| formula | space group | functional | result | experimental value |
|---|---|---|---|---|
| RbTlMo2O8 | P-3 | HSE06 | calculated min. direct gap 4.73 eV | - |
| LiMnVF6 | P42nm | r2SCAN+rVV10 | average volume per atom 11.4 Å³/atom | volume 11.72 Å³/atom (293 K, diffraction) |
| FeSeS | P2<sub>1</sub>/c, No. 14 | r²SCAN | bulk elastic modulus 138 GPa | - |
| K<sub>2</sub>VAsO<sub>5</sub> | Pma2, No. 28 | r²SCAN | average volume per atom 17.7 Å³/atom | - |
| KLa<sub>2</sub>Pt<sub>3</sub>As<sub>3</sub> | P-6m2, No. 187 | r²SCAN | D<sub>calc</sub> 8.71 g/cc; E<sub>coh</sub> per atom 4.98 eV/atom; DOS at the Fermi level 0.44 per eV per atom | - |
| RbTe<sub>2</sub>O<sub>6</sub> | Fd-3m, No. 227 | r2SCAN+rVV10 | average volume per atom 15.5 Å³/atom | - |
| NaZnBi | P63mc | r²SCAN | magnetization M 0.00 μB/atom | - |
| InPaF6 | Cmme | r²SCAN | E<sub>f</sub> -3.52 eV/atom | - |
| ZnCrVO4 | Imma | r²SCAN | maximal altermagnetic spin-splitting energy 0.00 eV; mean altermagnetic spin-splitting energy ⟨ΔE⟩ 0.000 eV; energy of the lowest non-altermagnetic order relative to the lowest altermagnetic order -13.5 meV per magnetic atom | - |
| Ce₂AuN₂Br | P2₁/m, No. 11 | r²SCAN | shear modulus 36 GPa; elastic modulus 93 GPa | - |
| MgTiSCl3 | Pc | r2SCAN+U+rVV10 | average volume per atom 21.8 Å³/atom | - |
| MgNiN | P4/mmm, No. 123 | r²SCAN | highest magnetic moment on any atom 0.65 μB; saturation magnetisation μ_0M_s 0.00 T; magnitude of the spin polarization at the Fermi level 0.0 %; ferromagnetic stabilization energy relative to the lowest competing magnetic order -6 meV per magnetic atom | - |
| elpasolite Cs₂NaLaF₆ | - | TASK | excess of the minimum direct energy gap over E<sub>g</sub> (DFT, TASK functional) 0.00 eV | - |
| K<sub>2</sub>As | R-3m, No. 166 | r2SCAN+rVV10 | magnetization M 0.00 μB/atom | - |
| VMnOsGe | F-43m, No. 216 | r²SCAN | calculated band-gap energy 0.00 eV | - |
| Y<sub>2</sub>Mn<sub>5</sub>Co<sub>12</sub> | R-3m, No. 166 | r²SCAN | highest magnetic moment on any atom 3.53 μB; saturation magnetisation μ_0M_s 1.64 T; magnitude of the spin polarization at the Fermi level 31 %; ferromagnetic stabilization energy relative to the lowest competing magnetic order 34 meV per magnetic atom | - |